DFT results

We ran DFT-PBE on Pb2Sn2S2TeSe (Pm) (m/n superlattice, m = 2, n = 2) and found that its volume is 29.1 Å³ per atom.

When PdCuSn2 (Pmma) is calculated with DFT-PBE, the formation energy is -0.25 eV per atom.

We ran PBE0 on Ba2ZrTiO6 (Pmm2) and found that its calculated band gap is 4.63 eV. Experimentally, Ba2ZrTiO6 (alloy, Pm-3m) has a band gap of 3.3 eV (diffuse reflectance).

We ran rev-vdW-DF2 on a 2D slab of cobalt(IV) oxide (CoO2) (parallel-stacked bilayer, O on top of O) and found that its density of states within about 0.2 eV of the Fermi level is 0.834 states/eV per atom, its spin polarisation near the Fermi level is -57.55 %, its largest spin moment on one atom is 0.646 μB and its binding energy of the two layers is 0.240 J/m².